Calculated properties

GAM gives orthorhombic W$_2$TiMoS$_8$ [#25] a mean density of states in a window of roughly ±0.4 eV centred on E$_F$ of 0.288 states/eV per atom.

In experiments on Fe2B (I4/mcm), the ordered moment is 1.9 μB (tetragonal CuAl2-type, for Fe). DFT (PBEsol) gives tetragonal Fe$_2$B (diiron boride) [#140] a mean density of states in a window of roughly ±0.4 eV centred on E$_F$ of 0.875 states/eV per atom, a spin polarisation in the vicinity of the Fermi level of -4.53 % and a maximum site-projected spin moment of 1.692 μ_B.

DFT-LDA gives the neutral aluminum vacancy in B2 YAl (supercell size: 32 atoms) a mean density of states in a window of roughly ±0.4 eV centred on E$_F$ of 0.520 states/eV per atom.

HSE06 hybrid DFT gives lead incorporated on the tungsten sublattice in monoclinic WB (tungsten monoboride) [#15] (1/14 substitution) a mean density of states in a window of roughly ±0.4 eV centred on E$_F$ of 0.320 states/eV per atom.

DFT (PBEsol) gives a neutral silicon-on-germanium antisite (next to 4 Si) in trigonal Sn$_3$Ge$_2$Si$_3$ [#156] (supercell size: 32 atoms) a mean density of states in a window of roughly ±0.4 eV centred on E$_F$ of 0.183 states/eV per atom.

MS-B86bl gives tetragonal Y$_6$Sn$_3$N$_2$ [#139] a mean density of states in a window of roughly ±0.4 eV centred on E$_F$ of 0.170 states/eV per atom.

vdW-DF3-opt1 predicts that the neutral zinc vacancy (next to 4 Sc and 4 Zn) in cubic ScAgZn$_2$ [#216] (supercell size: 32 atoms) has a mean density of states in a window of roughly ±0.4 eV centred on E$_F$ of 0.485 states/eV per atom.

vdW-DF2 gives germanium incorporated on the tantalum sublattice (13-fold site) in tetragonal Ta$_2$Se [#129] (1/16 substitution) a mean density of states in a window of roughly ±0.4 eV centred on E$_F$ of 0.547 states/eV per atom.

TM gives manganese incorporated on the iridium sublattice in tetragonal CeIrIn$_5$ [#123] (1/4 substitution) a mean density of states in a window of roughly ±0.4 eV centred on E$_F$ of 0.857 states/eV per atom, a spin polarisation in the vicinity of the Fermi level of 34.16 % and a maximum site-projected spin moment of 2.828 μ_B.

r2SCAN+rVV10 gives TaRuO4 [I41md] a mean density of states in a window of roughly ±0.4 eV centred on E$_F$ of 0.223 states/eV per atom, a spin polarisation in the vicinity of the Fermi level of -40.15 % and a maximum site-projected spin moment of 0.662 μ_B.

DFT (PBEsol) gives hexagonal Nb$_2$CN [#187] a mean density of states in a window of roughly ±0.4 eV centred on E$_F$ of 0.496 states/eV per atom.

DFT (PBEsol) predicts that the neutral strontium vacancy (site 2 of 3) in tetragonal Sr$_3$CaFe$_4$O$_{12}$ [#123] (supercell size: 40 atoms) has a mean density of states in a window of roughly ±0.4 eV centred on E$_F$ of 0.300 states/eV per atom, a spin polarisation in the vicinity of the Fermi level of -22.61 % and a maximum site-projected spin moment of 2.550 μ_B.